BAlAsSb (R3m)
functional: DFT-LDA
bulk modulus K: 85 GPa

orthorhombic Zr2ScKO6 (Amm2, no. 38)
functional: MACE-MPA-0 (machine-learned potential)
bulk modulus K: 121 GPa

orthorhombic Al6NbTi (Cmmm, no. 65)
functional: PET-OMat-S (machine-learned potential)
bulk modulus K: 115 GPa

1T-tin(IV) selenide (P-3m1, no. 164)
functional: rev-vdW-DF2
bulk modulus K: 32 GPa

trigonal ordered Cd0.75Hg0.25S0.75Se0.25 (P3m1, no. 156)
functional: DFT-LDA
bulk modulus K: 64 GPa

trigonal Bi3Sn2In3Au7 (P3m1, no. 156)
functional: PET-MAD-S 1.6 (machine-learned potential)
bulk modulus K: 64 GPa

trigonal ZrSSe (P-3m1, no. 164), lattice fixed to that of SnSSe
functional: PBE+D3(BJ)
remark: doubtful: differences from other cells or methods may come from unequal k-meshes, smearings or other settings
bulk modulus K: 31 GPa

tetragonal CrCuSr2O4 (P4/mmm, no. 123)
functional: PET-OMat-S (machine-learned potential)
remark: not the ground state
bulk modulus K: 105 GPa

cubic barium tin oxide (Pm-3m, no. 221)
functional: DFT (PBE)
bulk modulus K: 133 GPa
expt.: bulk modulus = 145.8 GPa (polycrystal, 95% dense, ultrasonic pulse-echo)

1T-PtSe2 (P-3m1)
functional: r2SCAN+rVV10
bulk modulus K: 43 GPa

MgCo2O3 (P3m1)
functional: rigid-ion Morse (force field)
remark: not the ground state
bulk modulus K: 119 GPa

Ca2ZrTiO6 (P4mm)
functional: rigid-ion Morse (force field)
remark: doubtful: it relaxed to a cell whose proportions differ from the given one's by over 8%
bulk modulus K: 154 GPa

RuCoNiAl6 (P3m1)
functional: SevenNet-l3i5 (machine-learned potential)
bulk modulus K: 102 GPa

vacancy-ordered double perovskite Cs2SnCl6 (Fm-3m)
functional: DFT (PBE)
bulk modulus K: 9 GPa

orthorhombic ordered Hf0.5Zr0.5GeO4 (Pmmm, no. 47)
functional: MACE-MPA-0 (machine-learned potential)
bulk modulus K: 189 GPa

Au4PbP10 (R3m)
functional: PET-MAD-S 1.6 (machine-learned potential)
bulk modulus K: 78 GPa

orthorhombic CuNiSi2 (Pmn21, no. 31)
functional: PET-OMat-S (machine-learned potential)
bulk modulus K: 133 GPa

monoclinic GeSi2O6 (C2, no. 5)
functional: PET-OMAD-S (machine-learned potential)
bulk modulus K: 34 GPa

trigonal ordered Cd0.75Zn0.25Se0.5Te0.5 (P3m1, no. 156)
functional: DFT (PBEsol)
bulk modulus K: 48 GPa

trigonal Ga2InSbAs2 (P3m1, no. 156)
functional: DFT (PBE)
bulk modulus K: 50 GPa

monoclinic Sn3S2Se4 (Cm, no. 8)
functional: PET-OMat-S+D3(BJ) (machine-learned potential)
bulk modulus K: 35 GPa

L12 TiZn3 (Pm-3m)
functional: MACE-MPA-0 (machine-learned potential)
bulk modulus K: 118 GPa

B2 RuAl, lattice fixed to that of TiRu
functional: DFT (PBE)
bulk modulus K: 143 GPa
expt.: unstrained RuAl (Pm-3m): bulk modulus = 208 GPa (polycrystal, experimental column of Table 8)

monoclinic ScNbO4 (scandium niobate) (P21/c, no. 14)
functional: PET-OMat-S (machine-learned potential)
bulk modulus K: 192 GPa

orthorhombic YNbO4 (yttrium niobate) (Cmmm, no. 65)
functional: SevenNet-0 (machine-learned potential)
bulk modulus K: 156 GPa

cubic ZnReTaMg (F-43m, no. 216)
functional: MACE-MPA-0 (machine-learned potential)
bulk modulus K: 162 GPa

zinc-blende gallium(III) phosphide
functional: DFT (PBE)
bulk modulus K: 75 GPa
expt.: bulk modulus = 88 GPa (293 K)

monoclinic NiCo4Si10 (C2/m, no. 12)
functional: PET-OMat-S (machine-learned potential)
bulk modulus K: 164 GPa

trigonal Rb3BrI2 (P-3m1, no. 164)
functional: MACE-MPA-0 (machine-learned potential)
bulk modulus K: 10 GPa

LiAg2Cl6 (P321)
functional: SevenNet-0 (machine-learned potential)
bulk modulus K: 21 GPa

cubic FeLi4F7 (F-43m, no. 216)
functional: SevenNet-0 (machine-learned potential)
bulk modulus K: 47 GPa

tetragonal Hf2YCsO6 (P4/mmm, no. 123)
functional: PET-OMat-S (machine-learned potential)
bulk modulus K: 161 GPa